DFT results

CdF2 (Pbcn) was studied in PBE0@PBE, where its computed minimum direct band gap equals 5.733 eV. Measurements on CdF2 (Fm-3m) find a smallest direct gap of 8.7 eV.

TlGa2AlP4 (Pm) was studied in r2SCAN, where its computed minimum direct band gap equals 1.028 eV.

Within PBE+D3(BJ), Al2SbAs (P3m1) is found to have a computed minimum direct band gap of 0.343 eV.

Within HSE06@PBE, InGaO3 (R-3) (+2% biaxial strain in the (0001) plane, other dimensions held) is found to have a computed minimum direct band gap of 2.811 eV. Experimentally, unstrained InGaO3 (β-Ga2O3 type, C2/m) has a band gap of 3.3 eV (approximate).

Within PBEsol, Ba2TiSnO6 (Amm2) (+2.4% [001] uniaxial strain) is found to have a computed minimum direct band gap of 2.583 eV.

In2GaAlO6 (R3) ((0001) in-plane biaxial strain of +1.2%) was studied in PBEsol, where its computed minimum direct band gap equals 2.163 eV.

h-BN-type magnesium oxide (uniaxial [0001] strain of +2.25%, laterally clamped) was studied in HSE06@PBE, where its computed minimum direct band gap equals 4.700 eV. Experimentally, unstrained MgO (rock-salt, Fm-3m) has a band gap of 7.8 eV (approximate).

Within GW (G0W0@LDA), W2S3Te (P3m1) (-3.6% uniaxial strain along [1-100]) is found to have a computed minimum direct band gap of 1.562 eV.

delafossite LaCuO2 (R-3m) was studied in PBEsol, where its computed minimum direct band gap equals 2.430 eV.

Within r2SCAN, Mg3SnO4 (Cmmm) (in the Mg3ZnO4 lattice) (remark: doubtful: the gap is so narrow that the bands may be crossed or inverted) is found to have a computed minimum direct band gap of 0.873 eV.

Within HSE06@PBE, Na3OI (Pm-3m) ((001) in-plane biaxial strain of -2.4%) is found to have a computed minimum direct band gap of 3.605 eV.

Within PW91, BaAg2SnSe4 (I222) is found to have a computed minimum direct band gap of 0.406 eV.

La3YO6 (P3m1) ((0001) in-plane biaxial strain of +1%) was studied in HSEsol, where its computed minimum direct band gap equals 5.410 eV.

La3YAl4O12 (Im-3m) was studied in SCAN, where its computed minimum direct band gap equals 3.929 eV.

Within HSE06, a nanosheet of TiSSe (in the SnSSe lattice) is found to have a computed minimum direct band gap of 1.046 eV.

Cd2HgZnS4 (P3m1) (-3% [11-20] uniaxial strain) was studied in HSE06@PBE, where its computed minimum direct band gap equals 1.531 eV.

Within r2SCAN+D3(BJ), zinc oxide (ZnO) (F-43m) is found to have a computed minimum direct band gap of 1.058 eV. In the lab, ZnO (F-43m) shows a band gap of 3.27 eV (zinc blende).

YScGaN3 (P3m1) was studied in LDA, where its computed minimum direct band gap equals 1.740 eV.

potassium telluride (K2Te) (Fm-3m) (+5.4% shear, axes [001] and [110]) was studied in GW (G0W0@PBE), where its computed minimum direct band gap equals 3.614 eV.

ZrSi3O8 (C222) was studied in GW (G0W0@PBE), where its computed minimum direct band gap equals 6.765 eV.

Within LDA, In3GaSe3S (P3m1) ((0001) in-plane biaxial strain of +1.5%) (remark: doubtful: the gap is so narrow that the bands may be crossed or inverted) is found to have a computed minimum direct band gap of 0.049 eV.

CuPt-ordered InGaP2 (R3m) (ε_biax = +2% in the (0001) plane, all other strains zero) was studied in GLLB-SC, where its computed minimum direct band gap equals 0.997 eV. Experiment gives unstrained Ga0.5In0.5P (CuPt-ordered, R3m) a band gap of 1.85 eV (298 K, ordered alloy, smallest gap observed).

SiGe (Cm) was studied in HSE06@PBE, where its computed minimum direct band gap equals 1.221 eV.

Ga3AlP4 (Amm2) (-2% biaxial strain in the (001) plane) was studied in PBE0@PBE, where its computed minimum direct band gap equals 3.075 eV.

BaPbPBr (Pmm2) was studied in PBEsol (remark: doubtful: the gap is so narrow that the bands may be crossed or inverted), where its computed minimum direct band gap equals 0.866 eV.

Within HSE06@PBE, Ge5Si3 (Pmm2) (-0.75% [100] uniaxial strain) is found to have a computed minimum direct band gap of 1.122 eV.

Within SCAN, magnesium metagermanate (MgGeO3) (R32) ((0001) in-plane biaxial strain of -1.2%) is found to have a computed minimum direct band gap of 3.801 eV. Experiment gives unstrained MgGeO3 (Pbca) an optical gap of 5.68 eV (polycrystal, 295 K, diffuse reflectance).

TiZr2O6 (P-3m1) was studied in r2SCAN, where its computed minimum direct band gap equals 2.437 eV.

Within PBE+D3(BJ), PbSiCl6 (C2) (+2.4% [100] uniaxial strain) is found to have a computed minimum direct band gap of 3.619 eV.

Within PBE+SOC, Ge2SSe (R-3m) (at a pressure of 2 GPa) (remark: doubtful: the gap is so narrow that the bands may be crossed or inverted) is found to have a computed minimum direct band gap of 0.078 eV. Experiment gives Ge2SSe (alloy, Pnma) at ambient pressure a smallest direct gap of 1.38 eV (polarised absorption and photoreflectance).

Within GW (G0W0@PBE), tetragonal zirconia ((110) in-plane biaxial strain of -3%) is found to have a computed minimum direct band gap of 5.338 eV. Measurements on ZrO2 (tetragonal, P42/nmc) find a smallest direct gap of 5.87 eV (film, nanostructure, 5 nm layers in Al2O3 nanolaminate, Al2O3 absorption subtracted, optical transmission and reflection).

Within LDA, InGaAlP3 (Imm2) (on the lattice of InGaAlAs3) is found to have a computed minimum direct band gap of 0.711 eV.